{"compound": "CsCl-type CoSi", "system": "uniaxially strained by +1% along [001]", "method": "LDA", "magnetization M [μB per atom]": 0.1}
{"compound": "Ag5Cu3", "space_group": "P4/mmm", "system": "-1.5% uniaxial strain along [110]", "method": "r²SCAN", "density of states within about 0.2 eV of the Fermi energy [states/eV per atom]": 0.260}
{"compound": "Cs2AuSb", "space_group": "Cmcm", "method": "rMS-RPBEl", "directionally averaged hole effective mass (harmonic mean) [m₀]": 1.277}
{"compound": "trirutile O6Ta2Zn", "system": "uniaxially strained by +1.5% along [001]", "method": "HSE", "theoretical bandgap energy [eV]": 4.5, "experiment": "unstrained O6Ta2Zn (Pbcn): band gap = 4.36 eV"}
{"compound": "cesium lithium titanium telluride (Cs2Li2TiTe4)", "space_group": "C222", "method": "LDA", "directionally averaged hole effective mass (harmonic mean) [m₀]": 0.558}
{"compound": "beryllium zinc sulfide (BeZn3S4)", "space_group": "P-43m", "method": "BEEF-vdW", "enthalpy of formation [eV per atom]": -0.9}
{"compound": "InGa2NAs2", "space_group": "Imm2", "method": "HSE", "enthalpy of formation [eV per atom]": -0.1}
{"compound": "As3B2Ga", "space_group": "P3m1", "system": "with the lattice vectors of GaB2P3", "method": "r²SCAN", "lowest zone-center optical phonon frequency (negative if imaginary) [cm-1]": 64.73}
{"compound": "SrIn2PbCl6", "space_group": "R3", "method": "DD-RSH-CAM", "theoretical bandgap energy [eV]": 4.9}
{"compound": "Pt-Cu compound PtCu3", "space_group": "Pm-3m", "system": "(001)-plane biaxial strain: +2.4%, cell clamped out of plane", "method": "LDA", "density of states within about 0.2 eV of the Fermi energy [states/eV per atom]": 0.494, "mean Fermi speed [10⁵ m/s]": 5.477}
{"compound": "CaThF6", "space_group": "Fm-3m", "method": "HISS", "atomic volume [Å³ per atom]": 23}
{"compound": "hafnium chromium nitride (Hf2CrN3)", "space_group": "Immm", "system": "-0.75% isotropic strain within the (001) plane", "method": "AM05", "density of states within about 0.2 eV of the Fermi energy [states/eV per atom]": 0.307, "degree of spin polarisation around EF [%]": -21.55, "highest spin moment of any atom [μ_B]": 2.343}
{"compound": "RbKNaTaSe4", "space_group": "I-4", "method": "GGA-PBEsol", "atomic volume [Å³ per atom]": 33}
{"compound": "Sn3MgO4", "space_group": "Amm2", "method": "rVV10", "atomic volume [Å³ per atom]": 18}
{"compound": "tantalum cobalt germanide (TaCoGe)", "space_group": "P6_3mc", "method": "HSE", "shear modulus (VRH average) [GPa]": 109.9, "Young's modulus (Voigt–Reuss–Hill average) [GPa]": 279.3, "second-order elastic constant C11 [GPa]": 379.4, "second-order elastic constant C12 [GPa]": 159.9, "second-order elastic constant C13 [GPa]": 124.8, "second-order elastic constant C33 [GPa]": 281.4}
{"compound": "barium strontium telluride (BaSr2Te3)", "space_group": "P-3m1", "method": "r²SCAN", "enthalpy of formation [eV per atom]": -2.1}
{"compound": "AsO3Sc", "space_group": "R3m", "method": "PET-MAD-S 1.6 (machine-learned potential)", "remark": "without LO-TO splitting", "highest-frequency Γ mode without LO–TO splitting [cm-1]": 736}
{"compound": "BCl2KO3Zn2", "space_group": "R32", "method": "SevenNet-l3i5 (machine-learned potential)", "atomic volume [Å³ per atom]": 22}
{"compound": "magnesium sulfide (MgS)", "space_group": "Pmmn", "method": "GGA-PBEsol", "atomic volume [Å³ per atom]": 24, "experiment": "MgS (Fm-3m): volume = 17.61 Å³/atom (diffraction)"}
{"compound": "Rh-Cu-Al compound Rh2CuAl", "space_group": "Fm-3m", "method": "HISS", "atomic volume [Å³ per atom]": 13}
{"compound": "manganese telluride (MnTe)", "space_group": "Cmc2_1", "system": "-1.2% isotropic strain within the (100) plane", "method": "AM05+U", "magnetization M [μB per atom]": 0.0}
{"compound": "titanium tantalum carbide (TiTa2C2)", "space_group": "Immm", "method": "SevenNet-0 (machine-learned potential)", "bulk modulus [GPa]": 222}
{"compound": "Mg-Ag-Ga-Al compound Mg3AgGa2Al3", "space_group": "P-62m", "method": "SevenNet-0 (machine-learned potential)", "remark": "without LO-TO splitting", "highest-frequency Γ mode without LO–TO splitting [cm-1]": 263}
{"compound": "scandium zinc carbide (Sc2ZnC)", "space_group": "P6_3/mmc", "method": "GGA-PBEsol", "bulk modulus [GPa]": 78}
{"compound": "Cd3Zn2Se2Te3", "space_group": "R3m", "system": "+1.5% biaxial strain in the (0001) plane, other dimensions held", "method": "HSE", "lowest zone-center optical phonon frequency (negative if imaginary) [cm-1]": 25.77}
{"compound": "ordered ZrIn0.5Al0.5", "space_group": "P4/mmm", "method": "r²SCAN", "atomic volume [Å³ per atom]": 21}
{"compound": "Cl5Cs2OW", "space_group": "I4mm", "method": "BLYP", "density of states within about 0.2 eV of the Fermi energy [states/eV per atom]": 0.493}
{"compound": "strontium zinc antimonide (SrZnSb)", "space_group": "P6_3/mmc", "method": "PBEsol+SOC", "density of states within about 0.2 eV of the Fermi energy [states/eV per atom]": 0.535}
{"compound": "ordered CoSn0.25Ge1.75", "space_group": "P-43m", "method": "GGA-PBEsol", "atomic volume [Å³ per atom]": 15}
{"compound": "potassium strontium antimonide (KSrSb)", "space_group": "P6_3/mmc", "method": "GGA-PBEsol", "enthalpy of formation [eV per atom]": -0.8}
{"compound": "ordered Cd0.5Zn0.5Se", "space_group": "Pmc2_1", "method": "HSE", "theoretical bandgap energy [eV]": 1.8, "experiment": "Cd0.5Zn0.5Se (alloy, F-43m): band gap = 2.1 eV (experimental value quoted from Adachi's 2009 compilation)"}
{"compound": "Ag-Zn-Al compound Ag2Zn3Al", "space_group": "R-3m", "method": "GGA-PBEsol", "bulk modulus [GPa]": 99}